{"compound": "SnReSe4", "space_group": "P2/m, No. 10", "method": "DFT (r2SCAN)", "magnetization M [μB per atom]": 0.23}
{"compound": "WMoN2", "space_group": "P-3m1, No. 164", "method": "DFT-PBEsol", "average volume per atom [Å³/atom]": 9.9}
{"compound": "Ge2ZrTiO6", "space_group": "P4/mmm, No. 123", "method": "DFT-PBEsol", "theoretical smallest direct gap [eV]": 1.420}
{"compound": "CrBr3", "space_group": "R-3", "system": "-1.5% uniaxial strain along [1-100]", "method": "WC", "largest on-site spin moment [Bohr magnetons]": 3.083, "lab value": "unstrained CrBr3 (rhombohedral layered, R-3): ordered moment 2.74 μB (for Cr, 6 K, neutron powder diffraction)"}
{"compound": "CdMnSe2", "space_group": "R3m, No. 160", "method": "PW91", "ΔHf [eV atom⁻¹]": -0.47}
{"compound": "MoSiC2", "space_group": "P3m1, No. 156", "method": "DFT (r2SCAN)", "DOS near EF (about ±0.2 eV) [states/eV per atom]": 0.414}
{"compound": "TiOF2", "space_group": "P4/mmm, No. 123", "system": "under 3 GPa pressure", "method": "MACE-MPA-0 (machine-learned potential)", "average volume per atom [Å³/atom]": 14.2}
{"compound": "γ-HAlO2", "space_group": "Cmc21, No. 36", "method": "HSE06@PBE", "theoretical bandgap [eV]": 7.22}